* cubic rubidium hexafluoronickelate(IV) (Rb₂NiF₆) (Fm3̄m): GGA-PBEsol cell volume per atom 16.6 Å³/atom; vs experiment: volume 16.83 Å³/atom (diffraction)
* trigonal Sn₂SiGe₃ (P3m1): HSE cell volume per atom 26.3 Å³/atom
* trigonal ZrSn₂S₃Se₃ (P3m1), pressurized to 2 GPa: HSE06+D3(BJ) cell volume per atom 21.9 Å³/atom
* ScZrN (P-6m2): GGA-PBEsol cell volume per atom 15.4 Å³/atom
* rhombohedral B₆C (R3̄m): r²SCAN cell volume per atom 7.7 Å³/atom; vs experiment: B6C (Cmcm): volume 8.21 Å³/atom (diffraction)
* Ca3PBr3 (Pm-3m), -1% uniaxial strain along [001]: GGA-PBEsol cell volume per atom 27.7 Å³/atom
* rhombohedral AlGa₂InAs₄ (R3m): GFN1-xTB (tight binding) cell volume per atom 23.8 Å³/atom
* monoclinic Cd₃MgSeTe₂S (Pm): GGA-PBEsol cell volume per atom 29.7 Å³/atom
* tetragonal Al₂MgSe₄ (I422): r²SCAN cell volume per atom 23.7 Å³/atom
* monoclinic AgW₇ (C2/m): HSE cell volume per atom 16.0 Å³/atom
* orthorhombic Ga₂BaTe₄ (Cccm): BEEF-vdW cell volume per atom 37.4 Å³/atom
* Ga3Al3TeSe2S3 (P31m), +1% biaxial strain in the (0001) plane: rVV10 cell volume per atom 25.3 Å³/atom
* trigonal copper indium diselenide (CuInSe₂) (P3m1): LDA cell volume per atom 23.6 Å³/atom; vs experiment: CuInSe2 (I-42d): volume 24.26 Å³/atom (diffraction)
* monoclinic TiSnTe₄ (P2/m), pressurized to 1.5 GPa: rVV10 cell volume per atom 30.0 Å³/atom
* hexagonal TlKGe (P6̄m2): r2SCAN+rVV10 cell volume per atom 32.7 Å³/atom
* rhombohedral ZnCuNiLu (R3m): LDA cell volume per atom 15.1 Å³/atom